Computed values

r2SCAN predicts that SrZnF4 (I4_1/a) has an ion-clamped dielectric constant (r²SCAN) of 2.23. Our DFT code (PBEsol) predicts that MoS2: monolayer MoS2 with 3 H added and 1 S removed, structure 970cc3 has an energy referenced to the starting point of -0.60 eV. HSE06 predicts that Tl2Zn3Ga4S12 (I-4) has a calculated E_g^dir of 2.46 eV. r2SCAN+rVV10 predicts that TlBO2 (thallium metaborate) (Cmc2_1) has a net magnetic moment μ of 0.00 μ_B/atom. r2SCAN gives MgIn2Ga2O7 (P6_3mc) a net magnetic moment μ of 0.00 μ_B/atom. r2SCAN+rVV10, against HSE06's band edges gives P at the S position in Cs2SiS3 (C2/m) a donor level below the CBM of 2.93 eV, an E_A − E_V of 1.77 eV and a depth of the defect's deepest level from the nearer band edge of 1.77 eV. r2SCAN gives ZrGa2(1 0 0) surface (Cmmm) a WF of 3.91 eV. PBE gives the (010) surface of ThAl (Cmcm) a surface energy per unit area of 0.94 J m⁻². r2SCAN predicts that CaMn4Al8 (I4/mmm) has a maximum local magnetic moment of 2.83 μB, a saturation magnetic polarisation J_s of 0.00 T, a magnitude of the spin polarisation of the Fermi-level density of states of 0.0 % and an E(lowest non-FM order) − E(FM) of -15 meV per magnetic atom. PBE predicts that CsScRh5As2(0 0 1) surface (P4/mmm) (alternate slab termination) has a surface energy per unit area of 0.48 J m⁻². r2SCAN predicts that Cu3Zn2S4 (Pm) (spin-paired calculation) has a mean atomic volume of 17.7 Å³/atom. Our DFT code (r2SCAN) predicts that 10^19 cm⁻³ Ga-doped silicon grown at a temperature of 1100 °C has a log10 of the free hole concentration p in cm⁻³ of 19.00 and a supersaturation (μ − μ_sat) of -0.555 eV. PBEsol predicts that MnNi2Cu2 (I4/mmm) has a ρ_calc of 9.10 g/cm3 and a Fermi-level density of states of 1.03 per eV per atom. r2SCAN gives YNiBC (P4/nmm) a ρ_calc of 5.88 g/cm3, an energy above the convex hull of competing phases of -26 meV atom⁻¹, a cohesive energy E_c of 6.25 eV atom⁻¹ and a Fermi-level density of states of 0.17 per eV per atom. r2SCAN gives LuYO2S (P3m1) a net magnetic moment μ of 0.00 μ_B/atom. r2SCAN predicts that RaPd3 (P-62m) has a mean atomic volume of 25.8 Å³/atom. When CaZnF4 (I41/a) is measured, the volume is 13.00 Å³/atom (diffraction). r2SCAN gives scheelite-type CaZnF4 a mean atomic volume of 12.7 Å³/atom. r2SCAN gives BaRu2B2 (I4/mmm) a net magnetic moment μ of 0.00 μ_B/atom. HSE06+D3 gives ScInP2S6 (P2_1) a net magnetic moment μ of 0.00 μ_B/atom. an optimally tuned hybrid (PBE-based) gives KVO2(TeO3) (Pna2_1) an optimally tuned short-range exact-exchange fraction of 24.3 % and a WF spread Ω for the orbital used to tune the hybrid of 1.10 Å². r2SCAN+rVV10 predicts that BaRhIrSb2 (I-4m2) has a net magnetic moment μ of 0.00 μ_B/atom. r2SCAN predicts that ZrNi2P2 (I4/mmm) has a formation energy of -0.91 eV atom⁻¹. r2SCAN+rVV10 gives AgAuI2 (Ibam) a ρ_calc of 7.35 g/cm3, an energy above the convex hull of competing phases of -2 meV atom⁻¹ and a cohesive energy E_c of 2.63 eV atom⁻¹. Experiment gives LaSF (P4/nmm) a density of 5.581 g/cm³ (tetragonal PbFCl type, X-ray density). r2SCAN+D4 predicts that LaSF (lanthanum fluorosulfide) (P4/nmm) has a ρ_calc of 5.55 g/cm3 and an energy above the convex hull of competing phases of -46 meV atom⁻¹. r2SCAN predicts that Li3SiBO5 (Pna2_1) has a formation energy of -2.63 eV atom⁻¹. r2SCAN+U gives Na3FeO4 (sodium ferrate(V)) (C2/m) a mean atomic volume of 10.8 Å³/atom. When AgScO2 (R-3m) is measured, the optical gap is 3.8 eV (powder, diffuse reflectance). DD-r2SCANH with spin-orbit coupling predicts that 3R-AgScO2 has a calculated E_g of 4.00 eV. rev-vdW-DF2 predicts that Pb7CuI16 (C2/m) (remark: the magnetic order is undecided) has a maximum local magnetic moment of 0.33 μB, a saturation magnetic polarisation J_s of 0.01 T and an E(lowest non-FM order) − E(FM) of -1 meV per magnetic atom. VASP (PBEsol) predicts that 10^20 cm⁻³ Ga-doped germanium grown at a temperature of 850 °C (remark: in holes, at the solubility limit) has a log10 of the maximum achievable doping in cm⁻³ of 20.93. r2SCAN gives Pd4Pb5 (R-3m) a formation energy of -0.18 eV atom⁻¹. In the lab, LaTaO4 (P21/c) shows a volume of 13.59 Å³/atom (diffraction). r2SCAN gives monoclinic lanthanum tantalate (P2_1/c) a mean atomic volume of 13.7 Å³/atom. r2SCAN+rVV10 predicts that AgCl (silver chloride) (P6_3/mmc) has a net magnetic moment μ of 0.00 μ_B/atom.